DFT results

Formula & Symmetry & System & Functional & Remark & Result & experiment \\
\hline
CuInSSe & I2$_{1}$2$_{1}$2$_{1}$ & Pb$_{Cu}$ center, on 1 of 8 sublattice sites & DFT-HSE06 & - & calculated widest band gap in the vicinity of the Fermi level 0.877 eV; calculated energy of the lowest unoccupied state relative to the highest occupied state 0.000 eV & undoped CuInSSe (I-42d): band gap 1.25 eV (powder, diffuse reflectance) \\
chalcopyrite CuAlSe$_{2}$ & - & Mn$_{Al}$ center, on 1 of 8 sublattice sites & r2SCAN+rVV10 & - & calculated widest band gap in the vicinity of the Fermi level 1.435 eV; calculated energy of the lowest unoccupied state relative to the highest occupied state 0.000 eV & undoped CuAlSe2 (I-42d): band gap 2.67 eV (direct) \\
MgZnSSe & Cm & - & DFT-r2SCAN & - & calculated widest band gap in the vicinity of the Fermi level 2.636 eV; calculated energy of the lowest unoccupied state relative to the highest occupied state 2.636 eV & - \\
YAlGeO$_{5}$ & Pbam & Mg$_{Al}$ center, on 1 of 4 sublattice sites & rev-vdW-DF2 & - & calculated widest band gap in the vicinity of the Fermi level 3.781 eV; calculated energy of the lowest unoccupied state relative to the highest occupied state 0.096 eV & - \\
WMo$_{3}$Se$_{6}$Te$_{2}$ & Pm & V$_{Te}$[0] center (next to 2 Mo and 1 W), calculated in a cell of 24 atoms & PBE0 & - & calculated widest band gap in the vicinity of the Fermi level 1.276 eV; calculated energy of the lowest unoccupied state relative to the highest occupied state 1.276 eV & - \\
In4GaAlN6 & R3 & O substituting for N (next to 4 In), 1 in 12 & DFT-HSE06 & - & calculated widest band gap in the vicinity of the Fermi level 0.895 eV; calculated energy of the lowest unoccupied state relative to the highest occupied state 0.000 eV & - \\
BaSrSi & F$\bar{4}$3m & V$_{Si}$[0] center, calculated in a cell of 24 atoms & B3PW91 & doubtful & calculated widest band gap in the vicinity of the Fermi level 0.274 eV; calculated energy of the lowest unoccupied state relative to the highest occupied state 0.274 eV & - \\
InRhF$_{6}$ & C2/m & In$_{Rh}$[0] center, calculated in a cell of 32 atoms & DD-RSH-CAM & - & calculated widest band gap in the vicinity of the Fermi level 8.037 eV; calculated energy of the lowest unoccupied state relative to the highest occupied state 8.037 eV & - \\
In$_{2}$Al$_{5}$P$_{4}$Sb$_{3}$ & Cm & Sn$_{In}$ center (next to 4 P), 10% Sn-doped & DFT-HSE06 & - & calculated widest band gap in the vicinity of the Fermi level 0.566 eV; calculated energy of the lowest unoccupied state relative to the highest occupied state 0.566 eV; total magnetic moment per cell 1 Bohr magnetons; maximum site-projected spin moment 0.162 Bohr magnetons & - \\
CdHgZn$_{2}$Te$_{4}$ & P$\bar{4}$m2 & - & DFT-HSE06 & - & calculated widest band gap in the vicinity of the Fermi level 1.273 eV; calculated energy of the lowest unoccupied state relative to the highest occupied state 1.273 eV & - \\
KMg$_{2}$Cd$_{2}$As$_{3}$ & R$\bar{3}$m & V$_{K}$[0] center, calculated in a cell of 32 atoms & AM05 & - & calculated widest band gap in the vicinity of the Fermi level 0.292 eV; calculated energy of the lowest unoccupied state relative to the highest occupied state 0.000 eV & - \\
Cd$_{6}$ZnS$_{4}$Se$_{3}$ & R3m & V$_{Cd}$[0] center (site 4 of 6), calculated in a cell of 42 atoms & DFT-HSE06 & doubtful: the moment doesn't fit the electron count, so bands are partly filled on this k-mesh & calculated widest band gap in the vicinity of the Fermi level 1.400 eV; calculated energy of the lowest unoccupied state relative to the highest occupied state 0.000 eV; total magnetic moment per cell 1 Bohr magnetons; maximum site-projected spin moment 0.392 Bohr magnetons & - \\
cassiterite (SnO$_{2}$) & - & Zr$_{Sn}$ center, on 1 of 16 sublattice sites & DFT-HSE06 & - & calculated widest band gap in the vicinity of the Fermi level 3.147 eV; calculated energy of the lowest unoccupied state relative to the highest occupied state 3.147 eV & undoped SnO2 (rutile, P42/mnm): band gap 3.8 eV (powder, UV-vis-NIR diffuse reflectance) \\
Rb$_{2}$Ti$_{6}$O$_{13}$ & C2/m & V$_{O}$[0] center (site 6 of 7), calculated in a cell of 42 atoms & HISS & - & calculated widest band gap in the vicinity of the Fermi level 3.142 eV; calculated energy of the lowest unoccupied state relative to the highest occupied state 1.865 eV & - \\
wurtz-stannite Cu$_{2}$HgSiSe$_{4}$ & - & W$_{Hg}$ center, on 1 of 4 sublattice sites & DFT-HSE06 & - & calculated widest band gap in the vicinity of the Fermi level 0.208 eV; calculated energy of the lowest unoccupied state relative to the highest occupied state 0.208 eV; total magnetic moment per cell 2 Bohr magnetons; maximum site-projected spin moment 1.116 Bohr magnetons & - \\
Na$_{2}$AgP & Cmcm & Cd$_{Na}$ center, on 1 of 16 sublattice sites & DFT-r2SCAN & - & calculated widest band gap in the vicinity of the Fermi level 0.343 eV; calculated energy of the lowest unoccupied state relative to the highest occupied state 0.000 eV & - \\
monazite LaPO$_{4}$ & - & - & DFT-PBEsol & - & calculated widest band gap in the vicinity of the Fermi level 4.827 eV; calculated energy of the lowest unoccupied state relative to the highest occupied state 4.827 eV & band gap 8.7 eV \\
AgHg$_{2}$InTe$_{4}$ & I$\bar{4}$2m & Bi$_{Te}$ center, on 1 of 16 sublattice sites & CAM-B3LYP & doubtful & calculated widest band gap in the vicinity of the Fermi level 2.236 eV; calculated energy of the lowest unoccupied state relative to the highest occupied state 2.236 eV; total magnetic moment per cell 1 Bohr magnetons; maximum site-projected spin moment 0.304 Bohr magnetons & - \\
Mg$_{3}$CdSn$_{2}$O$_{8}$ & C2/m & Al$_{Sn}$ center, on 1 of 4 sublattice sites & r2SCAN+D3(BJ) & - & calculated widest band gap in the vicinity of the Fermi level 2.042 eV; calculated energy of the lowest unoccupied state relative to the highest occupied state 0.141 eV & - \\
monoclinic LaTaO$_{4}$ & - & Y$_{La}$ center, 12.5% Y-doped & r2SCAN+SOC & - & calculated widest band gap in the vicinity of the Fermi level 3.963 eV; calculated energy of the lowest unoccupied state relative to the highest occupied state 3.963 eV & - \\
Pb$_{4}$S$_{3}$Te & Pm & V$_{Pb}$[0] center (site 1 of 4), calculated in a cell of 32 atoms & DFT (LDA) & - & calculated widest band gap in the vicinity of the Fermi level 0.496 eV; calculated energy of the lowest unoccupied state relative to the highest occupied state 0.000 eV & - \\
GaAl5As5Sb & Pm & - & PBEsol0 & - & calculated widest band gap in the vicinity of the Fermi level 2.119 eV; calculated energy of the lowest unoccupied state relative to the highest occupied state 2.119 eV & - \\
Cs$_{3}$LaI$_{6}$ & P4$_{2}$/m & - & HISS & - & calculated widest band gap in the vicinity of the Fermi level 4.665 eV; calculated energy of the lowest unoccupied state relative to the highest occupied state 4.665 eV & - \\
Ag$_{2}$HgSnSe$_{4}$ & Pmn2$_{1}$ & Bi$_{Ag}$ center, on 1 of 8 sublattice sites & HSEsol & - & calculated widest band gap in the vicinity of the Fermi level 0.795 eV; calculated energy of the lowest unoccupied state relative to the highest occupied state 0.795 eV & - \\
chalcopyrite MgGeAs$_{2}$ & - & - & DFT-PBEsol & - & calculated widest band gap in the vicinity of the Fermi level 0.679 eV; calculated energy of the lowest unoccupied state relative to the highest occupied state 0.679 eV & - \\
scheelite-type BaWO$_{4}$ & I4$_{1}$/a & Ru$_{W}$ center, 25% Ru-doped & DFT-r2SCAN & doubtful & calculated widest band gap in the vicinity of the Fermi level 1.701 eV & - \\
quartz (SiO$_{2}$) & P3$_{2}$21 & Pb$_{Si}$ center, on 1 of 9 sublattice sites & B3PW91 & - & calculated widest band gap in the vicinity of the Fermi level 4.692 eV; calculated energy of the lowest unoccupied state relative to the highest occupied state 4.692 eV & undoped SiO2 (quartz, P3121): band gap 9.0 eV (approximate) \\
ilmenite-type ZnGeO$_{3}$ & R$\bar{3}$ & Fe$_{Zn}$ center, on 1 of 8 sublattice sites & DFT-PBEsol & - & calculated widest band gap in the vicinity of the Fermi level 1.042 eV; calculated energy of the lowest unoccupied state relative to the highest occupied state 0.000 eV & - \\
Mg2VI6 & P-31m & neutral I-on-Mg antisite, 27-atom cell & HISS & doubtful & calculated widest band gap in the vicinity of the Fermi level 1.946 eV; total magnetic moment per cell 12 Bohr magnetons & - \\
LiBa$_{2}$AgP$_{2}$ & P$\bar{6}$m2 & Pd$_{Li}$ center, on 1 of 4 sublattice sites & r2SCAN+rVV10 & - & calculated widest band gap in the vicinity of the Fermi level 0.484 eV; calculated energy of the lowest unoccupied state relative to the highest occupied state 0.000 eV & - \\
In$_{3}$Al$_{2}$P$_{4}$Sb & Cm & - & RS-DDH & - & calculated widest band gap in the vicinity of the Fermi level 0.989 eV; calculated energy of the lowest unoccupied state relative to the highest occupied state 0.989 eV & - \\
Cd$_{2}$InSbO$_{6}$ & R3 & - & DFT-HSE06 & - & calculated widest band gap in the vicinity of the Fermi level 2.382 eV; calculated energy of the lowest unoccupied state relative to the highest occupied state 2.382 eV & - \\